DFT results

1. orthorhombic SnHfPb2O6 (Pmm2), on the lattice of Pb2TiSnO6: r²SCAN calculated band gap 2.91 eV
2. rhombohedral Sn2ZnCdO6 (R3): PBE0@PBE calculated band gap 3.64 eV
3. MoCrO6 (Amm2), +3.6% biaxial strain in the (001) plane: PBE0 calculated band gap 2.98 eV
4. rhombohedral Zn3Mg2S3Se2 (R3m): PBE calculated band gap 1.52 eV
5. orthorhombic titania (Pnma): PBE calculated band gap 2.97 eV [lab value: TiO2 (anatase, I41/amd): band gap 3.2 eV]
6. Pb3SO6 (Cmcm): LDA calculated band gap 2.62 eV
7. hexagonal trilithium phosphide, +2% biaxial strain in the (0001) plane: GW (G0W0 from PBEsol) calculated band gap 1.56 eV
8. trigonal Al4Ga4P7As (P3m1), -0.5% uniaxial strain along [0001]: PBEsol calculated band gap 1.09 eV
9. orthorhombic Zn3CaS4 (Amm2): HSE06@PBE calculated band gap 3.03 eV
10. tetragonal CdSnO2 (P4mm): PBE0+D3(BJ) calculated band gap 1.81 eV
11. monoclinic silicon dioxide (C2/c), -0.75% uniaxial strain along [100]: HSE06@PBE calculated band gap 7.65 eV [lab value: unstrained SiO2 (α-quartz, P3121): band gap 8.9 eV]
12. trigonal ordered In0.5Sc0.5N (P3m1), at 12 GPa: GW (G0W0 from PBE) calculated band gap 1.16 eV
13. cubic strontium hafnium oxide: HSE06@PBE calculated band gap 5.56 eV [lab value: band gap 6.1 eV (cubic perovskite)]
14. aluminium arsenide: r²SCAN+D3(BJ) calculated band gap 1.82 eV [lab value: band gap 2.23 eV (zincblende, 0 K)]
15. InAlSe3 (P63/mmc): LDA calculated band gap 0.00 eV
16. PbZnSTe (Pmmn): PBE calculated band gap 0.00 eV
17. monoclinic Sc2GeSiO7 (Cm), +0.8% biaxial strain in the (001) plane: PBE calculated band gap 4.49 eV
18. MgHfO3 (P4mm), on the lattice of MgTiO3: GW (G0W0 from PBE) calculated band gap 3.45 eV
19. monoclinic Sn4S2SeTe (C2/m), -0.5% biaxial strain in the (100) plane: r²SCAN calculated band gap 0.00 eV
20. tetragonal PbGeSi14 (P-42m): HSE06 calculated band gap 0.55 eV
21. trigonal ordered Mg0.5Zn0.5O (P3m1): PBEsol0 calculated band gap 3.99 eV [lab value: Mg0.5Zn0.5O (alloy): band gap 4.5 eV (film)]
22. tetragonal ordered Cd0.5Hg0.5S (P-4m2), -2.25% biaxial strain in the (001) plane: HSE06 calculated band gap 0.89 eV
23. trigonal NbWS3Se (P3m1): LDA calculated band gap 0.00 eV
24. tetragonal AlRuBi2O6 (P4/mmm), at 8 GPa: vdW-DF-C09 calculated band gap 0.00 eV
25. trigonal ZnMg2O3 (P-3m1), -3% uniaxial strain along [0001], other dimensions held: GW (G0W0 from PBE) calculated band gap 5.37 eV
26. Hf2CN (C2/m), C2/m order: PBE calculated band gap 0.00 eV
27. In2GaAlP4 (Fmm2): HSE06@PBE calculated band gap 1.98 eV [lab value: Al0.25Ga0.25In0.5P (alloy, F-43m): band gap 2.25 eV (disordered alloy, at direct-indirect crossover composition)]
28. rhombohedral GaAlO3 (R3c): WC calculated band gap 4.14 eV [lab value: GaAlO3 (alloy, R-3c): band gap 6.45 eV (film, XPS energy-loss onset)]
29. SrAgAs (P63/mmc): LAK calculated band gap 0.41 eV
30. monoclinic SnGe3S2Se2 (Pm), +2.4% uniaxial strain along [010]: PBEsol0 calculated band gap 1.98 eV
31. orthorhombic SnBa2 (Pnma): MS2 (remark: doubtful: the gap is so narrow that the bands may be crossed or inverted) calculated band gap 0.11 eV
32. MoWS4 (P-6m2): PBE0 calculated band gap 2.09 eV [lab value: MoWS4 (alloy, P63/mmc): band gap 1.4 eV (photoluminescence at ambient conditions)]